First-principles data

We ran HSE06@PBE on SiGe in Pmma, No. 51 and found that its calculated VBM–CBM gap is 0.9 eV. Experiment gives Si0.5Ge0.5 (alloy, amorphous) an optical gap of 1.43 eV (film, hydrogenated a-Si,Ge:H, about 50 at.% Ge, magnetron sputtered, Tauc plot).
When Ga₂AlN₃ in P3m1, No. 156 (under an applied pressure of 3 GPa) is calculated with PBE+D3, the calculated VBM–CBM gap is 2.3 eV. In experiments on Ga2AlN3 (alloy, P63mc), the band gap is 4.09 eV (film, photoluminescence peak).
When Be₂InN₂Cl in P6̄m2, No. 187 is calculated with DFT-PBEsol, the calculated VBM–CBM gap is 0.8 eV.
When NaGaTe₂ in I4̄2d, No. 122 is calculated with DFT-r2SCAN, the calculated VBM–CBM gap is 2.0 eV.